Simulation summary

BaSrTi2O6 (Cm) (-3% biaxial strain in the (001) plane) was studied in PBE, where its lattice constant a equals 5.510 Å, its lattice constant b equals 5.489 Å, its lattice constant c equals 8.564 Å, its density equals 5.343 g/cm³, its mean distance to the nearest neighbour equals 2.050 Å and its shortest distance from Sr to its first shell of neighbours equals 2.644 Å.

trigonal NbHf2N3 (P-3m1, no. 164) (+3% uniaxial strain parallel to [0001]) was studied in PBEsol, where its lattice constant a equals 3.125 Å, its lattice constant c equals 7.922 Å, its density equals 12.19 g/cm³, its mean distance to the nearest neighbour equals 2.222 Å, its shortest distance from Nb to its first shell of neighbours equals 2.242 Å and its longest distance from Nb to its first shell of neighbours equals 2.242 Å.

Within rev-vdW-DF2, orthorhombic Mo2TiWTe8 (Pmm2, no. 25) is found to have a lattice constant a of 3.569 Å, a lattice constant b of 13.82 Å, a lattice constant c of 6.216 Å, a density of 7.826 g/cm³ and a mean distance to the nearest neighbour of 2.739 Å.

Within PBEsol, triclinic TeSe5 (P1, no. 1) is found to have a lattice constant a of 4.089 Å, a lattice constant b of 6.639 Å, a lattice constant c of 6.668 Å, a density of 5.716 g/cm³, a mean distance to the nearest neighbour of 2.489 Å and a shortest distance from Se to its first shell of neighbours of 2.448 Å.

orthorhombic InAuClBr (Amm2, no. 38) was studied in rev-vdW-DF2, where its lattice constant a equals 3.564 Å, its lattice constant b equals 5.499 Å, its lattice constant c equals 10.20 Å, its density equals 7.094 g/cm³ and its mean distance to the nearest neighbour equals 2.512 Å.

Experimentally, Cr2ZnS4 (Fd-3m) has a = 9.92 Å (spinel) and a density of 4.045 g/cm³ (kalininite, spinel, natural mineral with minor Cu, V and Sb, calculated from X-ray cell). Within PBE, spinel Cr2ZnS4 (Fd-3m, no. 227) is found to have a lattice constant a of 10.03 Å, a density of 3.916 g/cm³, a mean distance to the nearest neighbour of 2.369 Å, a shortest distance from Cr to its first shell of neighbours of 2.408 Å and a longest distance from Cr to its first shell of neighbours of 2.408 Å.

Na4Cu3NiF12 (Im-3m) was studied in PBE+U, where its lattice constant a equals 8.002 Å.

rhombohedral ordered Mg0.5Zn0.5O (R-3m, no. 166) was studied in PBE, where its lattice constant a equals 3.037 Å, its lattice constant c equals 29.73 Å, its density equals 5.105 g/cm³, its mean distance to the nearest neighbour equals 2.137 Å, its shortest distance from Mg to its first shell of neighbours equals 2.119 Å and its longest distance from Mg to its first shell of neighbours equals 2.138 Å.

Within PBEsol, orthorhombic VGaS4 (Cmcm, no. 63) (+0.8% (001) biaxial strain) is found to have a lattice constant a of 6.884 Å, a lattice constant b of 10.09 Å, a lattice constant c of 7.071 Å, a density of 3.365 g/cm³, a mean distance to the nearest neighbour of 2.182 Å and a shortest distance from V to its first shell of neighbours of 2.072 Å.

In experiments on VBiO4 (pucherite, Pbcn) at ambient pressure, the density is 6.57 g/cm³ (calculated from X-ray cell). tetragonal VBiO4 (I-4m2, no. 119) (pressure: 5 GPa) was studied in PBE, where its lattice constant a equals 3.741 Å, its lattice constant c equals 12.10 Å, its density equals 6.350 g/cm³, its mean distance to the nearest neighbour equals 1.939 Å and its mean distance from the V site to its 6 nearest neighbours equals 1.889 Å.

In the lab, unstrained SiC (15R, R3m) shows a = 3.08, c = 37.801 Å and a density of 3.21 g/cm³. Within PBEsol, 15R-SiC (-0.5% uniaxial strain parallel to [0001]) is found to have a lattice constant a of 3.082 Å, a lattice constant c of 37.61 Å, a density of 3.229 g/cm³, a mean distance to the nearest neighbour of 1.884 Å, a shortest distance from Si to its first shell of neighbours of 1.883 Å and a longest distance from Si to its first shell of neighbours of 1.889 Å.

orthorhombic Ti2CN (Pmm2, no. 25) (-0.8% uniaxial strain parallel to [010]) was studied in r2SCAN, where its lattice constant a equals 2.683 Å, its lattice constant b equals 2.951 Å, its lattice constant c equals 5.156 Å, its density equals 4.953 g/cm³, its mean distance to the nearest neighbour equals 2.170 Å and its shortest distance from C to its first shell of neighbours equals 2.169 Å.

monoclinic NiV7O12F4 (Cm, no. 8) was studied in PBE+U, where its lattice constant a equals 8.946 Å, its lattice constant b equals 6.562 Å, its lattice constant c equals 8.944 Å and its β of the conventional cell equals 93.10 °.

Within PBEsol, tetragonal Ga2FeTe4 (P-42m, no. 111) (remark: not the ground state) is found to have a lattice constant a of 5.852 Å, a lattice constant c of 5.955 Å, a density of 5.745 g/cm³ and a mean distance to the nearest neighbour of 2.582 Å.

Within PBEsol, Si5Ge2CSn2 (Imm2) (at 3 GPa) is found to have a lattice constant a of 3.807 Å, a lattice constant b of 3.830 Å, a lattice constant c of 27.57 Å, a density of 4.421 g/cm³, a mean distance to the nearest neighbour of 2.292 Å and a shortest distance from Ge to its first shell of neighbours of 2.344 Å.

Experimentally, NiCaSi2O6 (C2/c) has a = 9.734, b = 8.891, c = 5.228 Å (single crystal, single-crystal X-ray diffraction, on the paper's own axes). Within PBE, Ni-diopside (NiCaSi2O6) (-2% uniaxial strain parallel to [001]) is found to have a lattice constant a of 9.872 Å, a lattice constant b of 9.037 Å, a lattice constant c of 5.191 Å, a density of 3.730 g/cm³, a mean distance to the nearest neighbour of 1.742 Å and a shortest distance from Si to its first shell of neighbours of 1.607 Å.

monoclinic Nb3HfSi3Ge (Pm, no. 6) (+0.5% uniaxial strain parallel to [010]) was studied in PBE, where its lattice constant a equals 5.121 Å, its lattice constant b equals 3.795 Å, its lattice constant c equals 6.700 Å, its density equals 7.831 g/cm³, its mean distance to the nearest neighbour equals 2.551 Å and its shortest distance from Ge to its first shell of neighbours equals 2.542 Å.

As measured, LiPdGa2 (Fm-3m) has a = 6.055 Å (diffraction). LiPdGa2 (Fm-3m) was studied in PBEsol, where its lattice constant a equals 6.093 Å, its density equals 7.423 g/cm³, its mean distance to the nearest neighbour equals 2.638 Å, its shortest distance from Pd to its first shell of neighbours equals 2.638 Å and its longest distance from Pd to its first shell of neighbours equals 2.638 Å.

hexagonal CuCo5 (P-62m, no. 189) was studied in PBEsol, where its lattice constant a equals 4.264 Å, its lattice constant c equals 4.000 Å, its density equals 9.443 g/cm³, its mean distance to the nearest neighbour equals 2.452 Å, its shortest distance from Cu to its first shell of neighbours equals 2.461 Å and its longest distance from Cu to its first shell of neighbours equals 2.462 Å.

cubic WS3 (Pm-3m, no. 221) (-1.2% (111) biaxial strain) was studied in r2SCAN, where its lattice constant a equals 4.652 Å, its density equals 4.622 g/cm³, its mean distance to the nearest neighbour equals 2.326 Å, its shortest distance from W to its first shell of neighbours equals 2.326 Å, its longest distance from W to its first shell of neighbours equals 2.326 Å and its strain normal to the (111) plane equals 1.437 %.

Within rVV10, monoclinic FeVP2S6 (C2, no. 5) (pressure: 1 GPa) is found to have a lattice constant a of 5.815 Å, a lattice constant b of 10.43 Å, a lattice constant c of 6.534 Å, a density of 3.162 g/cm³, a mean distance to the nearest neighbour of 2.137 Å and a shortest distance from Fe to its first shell of neighbours of 2.406 Å.

Experimentally, InCuSe2 (I-42d) has a = 5.78 Å (experimental value quoted from Parkes et al.) and a density of 5.75 g/cm³. Within r2SCAN, chalcopyrite InCuSe2 (I-42d, no. 122) is found to have a lattice constant a of 5.804 Å, a lattice constant c of 11.67 Å, a density of 5.681 g/cm³, a mean distance to the nearest neighbour of 2.473 Å, a shortest distance from Cu to its first shell of neighbours of 2.423 Å and a longest distance from Cu to its first shell of neighbours of 2.423 Å.

Within PBE+U, monoclinic FeBiZn3O6 (Cm, no. 8) is found to have a lattice constant a of 5.968 Å, a lattice constant b of 3.443 Å, a lattice constant c of 14.36 Å and a β of the conventional cell of 98.00 °.

Within PBEsol, hexagonal In4AuAg7 (P-6m2, no. 187) (pressure: 8 GPa) is found to have a lattice constant a of 4.624 Å, a lattice constant c of 11.19 Å, a density of 11.31 g/cm³, a mean distance to the nearest neighbour of 2.708 Å and a mean distance from the Ag site to its first shell of neighbours of 2.945 Å.